* WC-type molybdenum phosphide, at 4 GPa: vdW-DF-C09 volume per atom 14.1 Å³/atom; vs measured: MoP (P-6m2) at ambient pressure: volume 14.35 Å³/atom (diffraction)
* Mo$_{3}$Ni [Pm$\bar{3}$m, cubic]: MACE-MPA-0 (machine-learned potential) Voigt–Reuss–Hill shear modulus 59.53 GPa, polycrystalline Young's modulus (Hill) 165.7 GPa, second-order elastic constant C$_{11}$ 302.3 GPa, second-order elastic constant C$_{12}$ 230.6 GPa, second-order elastic constant C$_{44}$ 83.57 GPa, Poisson's ratio from the Hill-averaged bulk and shear moduli 0.392
* cesium auride [Pm$\bar{3}$m, cubic], -2.4% uniaxial strain parallel to [001]: PBE+D3(BJ) volume per atom 38.0 Å³/atom; vs measured: unstrained CsAu (Pm-3m): volume 38.71 Å³/atom (diffraction)
* AlN$_{3}$Sc$_{2}$ [P$\bar{3}$m1, trigonal]: rSCAN computed minimum vertical band gap 2.264 eV
* ordered Ga$_{0.5}$Al$_{0.5}$P [P$\bar{4}$m2, tetragonal], under biaxial strain of -1% in the (001) plane: WC hole effective mass (harmonic mean over directions) 0.268 m0, energy relative to the unstrained structure 1.733 meV per atom, half-trace of the in-plane stress tensor (compression negative) -1.354 GPa
* PtRhCu2 [I-4m2]: PBEsol volume per atom 13.0 Å³/atom
* AlAs$_{2}$B [P$\bar{4}$m2, tetragonal]: r2SCAN volume per atom 18.2 Å³/atom
* Al3GaP4 [P-43m]: PET-OMAD-S (machine-learned potential) formation energy from the elements -0.52 eV per atom